Simulation summary

Crystal & Space group & Case & Functional & Remark & Result & experiment \\
\hline
GeI$_{2}$LaLu & - & ultrathin sheet & PBEsol+D3(BJ) & doubtful: it includes the strain energy of another functional's geometry & formation energy -1.33 eV per atom & - \\
CsVBr3 & P63/mmc & - & PET-OMat-S+D3(BJ) (machine-learned potential) & not the ground state & volume 31.5 Å³ per atom & volume = 31.36 Å³/atom (diffraction) \\
Li & Fm-3m & - & CHGNet 0.3.0 (machine-learned potential) & - & volume 20.6 Å³ per atom & volume = 21.35 Å³/atom (diffraction) \\
PdPtTe2Se2 & P3m1 & 2 + 2 superlattice & PBE & - & density of states within about 0.4 eV of the Fermi level 0.378 states/eV per atom & - \\